crystal  symmetry  system  expt.  functional  result
KI  Immm  under -2.25% of biaxial strain in the (110) plane  -  PBEsol  unit-cell parameter a 4.849 angstrom; length of lattice vector b 5.026 angstrom; cell length c 6.857 angstrom
beta-Si3N4  P63/m, #176  point defect C_N (site 2 of 2), dopant: C, 12.5%  -  r2SCAN  unit-cell parameter a 7.739 angstrom; cell length c 2.879 angstrom; mean distance between the dopant and its 3 nearest neighbours 1.836 angstrom; change in average atomic volume 2.657 %
rhombohedral NaBiAsBr  R3m, #160  -  -  PBE+D3(BJ)  unit-cell parameter a 4.120 angstrom; cell length c 22.62 angstrom; ρ_calc 5.793 g/cm³; average nearest-neighbor distance ⟨d_NN⟩ 2.825 angstrom; mean spacing of neighbouring layers 7.540 angstrom
Cd2SeTe  P3m1  Sb substituting for Te, 1 in 9  -  PBEsol  unit-cell parameter a 4.427 angstrom; cell length c 7.326 angstrom; mean distance between the dopant and its 4 nearest neighbours 2.731 angstrom; change in average atomic volume -0.264 %
rhombohedral YSc2InN4  R3m, #160  point defect Mg_Sc (site 1 of 2), -2.4% equibiaxial strain parallel to (0001), Mg doping level 12.5%  -  PBEsol  unit-cell parameter a 3.203 angstrom; cell length c 31.98 angstrom; mean distance between the dopant and its 6 nearest neighbours 2.266 angstrom; change in average atomic volume -0.061 %
monoclinic Cr2F5  C2/c, #15  -  a = 7.753, b = 7.523, c = 7.448 Å (2 K, neutron powder diffraction, on the paper's own axes)  LDA  unit-cell parameter a 7.600 angstrom; length of lattice vector b 7.234 angstrom; cell length c 6.982 angstrom
trigonal GaAl2PAs2  P3m1, #156  point defect S_As (next to 4 Al), site fraction 1/8  -  PBE  unit-cell parameter a 4.003 angstrom; cell length c 9.756 angstrom; mean distance between the dopant and its 4 nearest neighbours 2.471 angstrom; change in average atomic volume -0.439 %
Ti  P6/mmm  V substituting for Ti (11-fold site), 1 in 36  -  LDA  unit-cell parameter a 4.448 angstrom; cell length c 2.759 angstrom; mean distance between the dopant and its 11 nearest neighbours 2.767 angstrom; change in average atomic volume -0.552 %
orthorhombic GeSi2O6  C222, #21  -  -  PBEsol  unit-cell parameter a 5.140 angstrom; length of lattice vector b 9.043 angstrom; cell length c 5.664 angstrom; ρ_calc 2.836 g/cm³; average nearest-neighbor distance ⟨d_NN⟩ 1.629 angstrom; mean bond length at the Ge site for 4-fold coordination 1.733 angstrom
spinel Co3O4  -  -  a = 8.085 Å (spinel)  PBE  unit-cell parameter a 8.094 angstrom
ZrPt3Si4  Pm  under -3% of biaxial strain in the (001) plane (on the ordered crystal's own axes)  -  PBEsol  unit-cell parameter a 5.517 angstrom; length of lattice vector b 3.515 angstrom; cell length c 6.426 angstrom
hexagonal TaP  P-6m2, #187  -  TaP (NbAs type, I41md): density 10.9 g/cm³  PBEsol  unit-cell parameter a 3.285 angstrom; cell length c 3.317 angstrom; ρ_calc 11.36 g/cm³; average nearest-neighbor distance ⟨d_NN⟩ 2.519 angstrom; separation of the closest pair of atoms 2.519 angstrom